First-principles data

Formula  Space group  Case  Theory  Remark  Result  observed
rhombohedral ZnTa2O6 (zinc tantalate)  R3  -  GGA-PBEsol  -  magnetic moment per atom 0.00 μB/atom  -
rhombohedral Na2SbAsO6  R3  -  r²SCAN+rVV10  -  magnetic moment per atom 0.00 μB/atom  -
hexagonal CdAs2O6 (cadmium metaarsenate)  P63/mcm  -  r²SCAN+rVV10  -  ρ 6.01 g/cm^3; decomposition energy (negative if stable) 6 meV atom⁻¹; atomisation energy per atom 4.19 eV atom⁻¹  -
monoclinic Li3CaYSiN4  C2/m  -  r2SCAN meta-GGA  -  magnetic moment per atom 0.00 μB/atom  -
cubic BaPbGaTaO6  F-43m  -  r2SCAN meta-GGA  -  magnetic moment per atom 0.00 μB/atom  -
orthorhombic Ca2Y3Ni10Ir2  Imm2  He interstitial defect  r2SCAN meta-GGA  in a cell of 17 atoms  binding energy for single-He insertion -0.76 eV; volume occupied by a single inserted He atom 1.9 Å3  -
LaZn3P3  P63/mmc  -  r²SCAN+rVV10  -  ρ 5.02 g/cm^3; decomposition energy (negative if stable) 14 meV atom⁻¹; atomisation energy per atom 3.59 eV atom⁻¹  -
MgCuSn2SiAs5  P1  -  r2SCAN meta-GGA  -  magnetic moment per atom 0.00 μB/atom  -
monoclinic Ba2Nb2O5N  Pm  -  r2SCAN meta-GGA  -  heat of formation -2.85 eV atom⁻¹  -
orthorhombic Hf3Zr5N2 (1 0 0)  Ibam  -  r2SCAN meta-GGA  -  E_surf 1.65 J/m^2  -
monoclinic SrZn15S16  Pc  -  r²SCANh  -  calculated VBM–CBM gap 3.23 eV  -
hexagonal BeWN2  P63mc  -  r2SCAN meta-GGA  -  bulk modulus 307 GPa  -
Li2MgSnSe4  Aem2  (110) surface  r²SCAN+rVV10  -  E_surf 0.57 J/m^2  -
orthorhombic Ca3SnTe4  Cmmm  Na-for-Ca substitution  the study of a defect (r²SCAN, against HSE06's band edges)  -  defect formation energy at mid-gap under the most favorable growth conditions -0.54 eV  -
hexagonal Hf7B10N2 (10-13)  P-6m2  -  r2SCAN meta-GGA  -  E_surf 3.18 J/m^2  -
Hg3ZnS4  I-42m  (102) surface  r2SCAN meta-GGA  -  E_surf 0.31 J/m^2  -
orthorhombic Zr2Ga3  Fdd2  -  r2SCAN meta-GGA  -  ρ 7.25 g/cm^3; decomposition energy (negative if stable) -3 meV atom⁻¹; atomisation energy per atom 4.66 eV atom⁻¹; DOS at the Fermi level 0.46 per eV per atom  -
ScAlW3O12  P213  -  GGA-PBEsol  -  ρ 4.53 g/cm^3; decomposition energy (negative if stable) 32 meV atom⁻¹  -
sulvanite-type copper tantalum telluride  -  neutral Cu vacancy, Cu-rich limit  r²SCAN+rVV10  -  energy of formation 0.97 eV  -
rhombohedral Mn2InN  R-3m  -  r2SCAN meta-GGA  -  heat of formation -0.36 eV atom⁻¹  -
CaY5RuIr3Ge2Si4  Cm  (001) surface  r2SCAN meta-GGA  -  E_surf 1.11 J/m^2  -
orthorhombic CaAg  Cmcm  -  r2SCAN meta-GGA  -  volume 26.8 Å3/atom  volume 27.22 Å³/atom (diffraction)
cubic Rb8PdI6  Pm-3m  -  r²SCAN+rVV10  -  volume 44.0 Å3/atom  -
tetragonal SmPtGe  I41md  -  GGA-PBEsol  -  volume 21.1 Å3/atom  -
Zn8SbO9F3  Imm2  -  HSE06 hybrid DFT  -  calculated VBM–CBM gap 2.25 eV  -
tetragonal MgHfN2  I41/amd  -  G0W0 with spin-orbit coupling  -  calculated VBM–CBM gap 1.86 eV  -
trigonal Ta2CSeS  P321  -  HSE06 hybrid DFT  -  calculated VBM–CBM gap 0.00 eV  -
hexagonal Zr2CdO (10-12)  P63/mmc  -  r2SCAN meta-GGA  -  E_surf 1.32 J/m^2  -
hexagonal In2Bi (0001)  P63/mmc  -  r²SCAN+rVV10  -  E_surf 0.50 J/m^2  -
tetragonal Cu4Ga3IrTe8  P-4  -  r2SCAN meta-GGA  -  ρ 6.48 g/cm^3; decomposition energy (negative if stable) 112 meV atom⁻¹; atomisation energy per atom 3.30 eV atom⁻¹; DOS at the Fermi level 0.31 per eV per atom  -
monoclinic HgZn4BeTe6 (1 0 0)  Cm  -  r²SCAN+rVV10  -  E_surf 0.37 J/m^2  -
triclinic Sc4Nb4F27  P-1  -  r2SCAN meta-GGA  -  heat of formation -3.67 eV atom⁻¹  -